Computed values

Q: What does r²SCAN+D3(BJ) give for C substituting for P in PtPBr (P3m1) (1 in 9)?
A: The lattice parameter a is 3.470 Å, the cell parameter along the c axis is 6.145 Å, the mean distance between the dopant and its 3 nearest neighbours is 2.026 Å and the volume change per atom is -2.119 %.

Task: estimate the PBEsol result for bismuth replacing silicon in ordered Sn0.5Si0.5O2 (Cmmm) (sublattice concentration 1/4).
Answer: lattice parameter a 6.529 Å, unit-cell edge length b 6.537 Å, cell parameter along the c axis 3.047 Å, mean distance between the dopant and its 6 nearest neighbours 2.174 Å and volume change per atom 8.921 %

Task: estimate the PBE result for Sn3GeO8 (Immm).
Answer: lattice parameter a 6.320 Å, unit-cell edge length b 6.714 Å and cell parameter along the c axis 6.731 Å

Q: What does PBEsol give for As substituting for Te (site 2 of 3) in Cd3HgSTe3 (Pm) (1 in 12)?
A: The lattice parameter a is 7.347 Å, the unit-cell edge length b is 4.404 Å, the cell parameter along the c axis is 7.737 Å, the mean distance between the dopant and its 4 nearest neighbours is 2.567 Å and the volume change per atom is -1.700 %.

Task: estimate the PBEsol result for iron replacing silicon in O3SiZn (R32) (sublattice concentration 1/8).
Answer: lattice parameter a 4.933 Å, cell parameter along the c axis 12.86 Å, mean distance between the dopant and its 6 nearest neighbours 1.947 Å and volume change per atom 1.382 %

Task: estimate the r2SCAN result for Ta2NbC3 (P-6m2).
Answer: lattice parameter a 3.710 Å and cell parameter along the c axis 13.21 Å

Q: What does LDA give for ordered K0.5Na0.5H (P4/mmm)?
A: The lattice parameter a is 3.634 Å, the cell parameter along the c axis is 5.131 Å, the calculated density is 1.571 g cm⁻³, the mean nearest-neighbor separation is 2.566 Å and the minimum atomic pair distance r_min is 2.566 Å.

Task: estimate the PBEsol result for wurtzite CdS (P63mc).
Answer: lattice parameter a 4.131 Å, cell parameter along the c axis 6.721 Å, calculated density 4.832 g cm⁻³, mean nearest-neighbor separation 2.525 Å and minimum atomic pair distance r_min 2.525 Å
Experimentally, CdS (P63mc) has a = 4.136, c = 6.713 Å (hexagonal) and a density of 4.82 g/cm³ (greenockite, hexagonal).

Q: What does PBEsol give for As2Ga2Sr (P2/m)?
A: The lattice parameter a is 9.544 Å, the unit-cell edge length b is 4.066 Å, the cell parameter along the c axis is 12.51 Å and the angle between the a and c axes of the conventional cell is 95.76 deg.

Task: estimate the PBE result for Au2Sr (P6/mmm).
Answer: lattice parameter a 4.800 Å, cell parameter along the c axis 3.938 Å, calculated density 10.18 g cm⁻³, mean nearest-neighbor separation 2.980 Å and minimum atomic pair distance r_min 2.771 Å

Q: What does PBE give for ilmenite LiNbO3?
A: The lattice parameter a is 5.242 Å, the cell parameter along the c axis is 14.43 Å, the calculated density is 4.291 g cm⁻³, the mean nearest-neighbor separation is 1.947 Å and the minimum atomic pair distance r_min is 1.893 Å.
When it is measured, a = 5.212, c = 14.356 Å (powder, Powder X-ray Rietveld refinement). When LiNbO3 (R3c) is measured, the density is 4.63 g/cm³ (single crystal).

Q: What does PBE give for zinc replacing gallium in As2GaIn2Sb (P3m1) (sublattice concentration 1/4)?
A: The lattice parameter a is 4.359 Å, the cell parameter along the c axis is 10.75 Å, the mean distance between the dopant and its 4 nearest neighbours is 2.605 Å and the volume change per atom is -0.483 %.

Q: What does r2SCAN give for CaAgAs (P31m)?
A: The lattice parameter a is 7.208 Å and the cell parameter along the c axis is 4.287 Å.

Q: What does PBE give for GaInMgO4 (R3m)?
A: The lattice parameter a is 3.384 Å and the cell parameter along the c axis is 25.58 Å.

Q: What does PBEsol give for Ge3Si3N8 (C2)?
A: The lattice parameter a is 9.365 Å, the unit-cell edge length b is 6.638 Å and the cell parameter along the c axis is 6.576 Å.

Task: estimate the PBEsol result for zinc replacing gallium (3-fold site) in CGa2S (R3m) (sublattice concentration 1/14) (remark: doubtful).
Answer: lattice parameter a 3.466 Å and mean distance between the dopant and its 3 nearest neighbours 2.070 Å

Q: What does PBE give for CN4Zr5 (I4/mmm)?
A: The lattice parameter a is 3.265 Å, the cell parameter along the c axis is 23.12 Å, the calculated density is 7.061 g cm⁻³, the mean nearest-neighbor separation is 2.302 Å and the minimum atomic pair distance r_min is 2.296 Å.

Task: estimate the LDA result for Li5Cl3Br2 (R-3m).
Answer: lattice parameter a 3.617 Å, cell parameter along the c axis 44.20 Å, calculated density 2.992 g cm⁻³, mean nearest-neighbor separation 2.537 Å and minimum atomic pair distance r_min 2.516 Å

Task: estimate the PBE+D3(BJ) result for substitutional bromine in gray selenium (Se) (sublattice concentration 1/27).
Answer: lattice parameter a 4.048 Å, cell parameter along the c axis 5.264 Å, mean distance between the dopant and its 2 nearest neighbours 2.840 Å and volume change per atom -1.025 %

Q: What does PBE+D3(BJ) give for As (Cmce)?
A: The lattice parameter a is 3.745 Å, the unit-cell edge length b is 10.82 Å, the cell parameter along the c axis is 4.290 Å, the calculated density is 5.726 g cm⁻³, the mean nearest-neighbor separation is 2.484 Å and the average interlayer distance d is 5.410 Å.
In experiments on it, a = 3.65, b = 11, c = 4.47 Å (diffraction, on the paper's own axes) and the density is 5.577 g/cm³ (arsenolamprite, calculated from X-ray cell).

Q: What does PBE give for iron replacing cobalt in delafossite CoO2Pd (R-3m) (sublattice concentration 1/7)?
A: The lattice parameter a is 2.866 Å, the cell parameter along the c axis is 17.85 Å, the mean distance between the dopant and its 6 nearest neighbours is 1.917 Å and the volume change per atom is 0.334 %.

Q: What does PBEsol give for ordered Cd0.2Hg0.2Zn0.6S (R3m)?
A: The lattice parameter a is 3.910 Å, the cell parameter along the c axis is 48.66 Å, the calculated density is 5.175 g cm⁻³, the mean nearest-neighbor separation is 2.361 Å and the minimum atomic pair distance r_min is 2.305 Å.

Q: What does PBEsol give for a (001) film of Co3Pd2 (about 8 Å thick ({210} on the underlying cubic axes))?
A: The lattice parameter a is 3.655 Å, the unit-cell edge length b is 8.175 Å, the mean nearest-neighbor separation is 2.441 Å and the thickness excluding van der Waals radii is 7.267 Å.

Task: estimate the PBEsol result for gallium replacing aluminum in alpha-AlNaO2 (sublattice concentration 1/16).
Answer: lattice parameter a 2.881 Å, cell parameter along the c axis 15.91 Å, mean distance between the dopant and its 6 nearest neighbours 1.999 Å and volume change per atom 0.570 %

Task: estimate the PBE result for CoGeNiSi (P21).
Answer: lattice parameter a 4.576 Å, unit-cell edge length b 4.555 Å, cell parameter along the c axis 4.585 Å, calculated density 7.588 g cm⁻³, mean nearest-neighbor separation 2.369 Å and angle between the a and c axes of the conventional cell 90.51 deg

Task: estimate the r2SCAN result for silicon replacing aluminum in AlBN2 (P-4m2) (sublattice concentration 1/8).
Answer: lattice parameter a 2.807 Å, cell parameter along the c axis 4.071 Å, mean distance between the dopant and its 4 nearest neighbours 1.742 Å and volume change per atom -0.570 %

Q: What does PBEsol give for cubic Laves phase Al2Ce?
A: The lattice parameter a is 7.863 Å.
In the lab, it shows a = 8.06 Å (C15 (Cu2Mg type), diffraction).

Q: What does PBEsol give for Li12WMoN8 (P-4m2)?
A: The lattice parameter a is 6.626 Å and the cell parameter along the c axis is 4.880 Å.

Q: What does r2SCAN give for sulfur replacing arsenic in As2Cu4Sr (R-3m) (x_S = 25%)?
A: The lattice parameter a is 4.131 Å, the cell parameter along the c axis is 24.18 Å, the mean distance between the dopant and its 4 nearest neighbours is 2.535 Å and the volume change per atom is 1.373 %.

Task: estimate the PBE result for ordered Ga0.2Al0.8As (Imm2).
Answer: lattice parameter a 4.058 Å, unit-cell edge length b 20.28 Å, cell parameter along the c axis 5.733 Å, calculated density 3.887 g cm⁻³, mean nearest-neighbor separation 2.482 Å and minimum atomic pair distance r_min 2.480 Å

Q: What does r2SCAN give for molybdenum replacing hafnium in D023 Al3Hf (I4/mmm) (sublattice concentration 1/10)?
A: The lattice parameter a is 3.959 Å, the cell parameter along the c axis is 16.98 Å, the mean distance between the dopant and its 12 nearest neighbours is 2.831 Å and the volume change per atom is -1.256 %.

Q: What does PBEsol give for arsenic replacing tellurium in hexagonal TeZn (P63mc) (sublattice concentration 1/18)?
A: The lattice parameter a is 4.247 Å, the cell parameter along the c axis is 6.997 Å, the mean distance between the dopant and its 4 nearest neighbours is 2.398 Å and the volume change per atom is -1.503 %.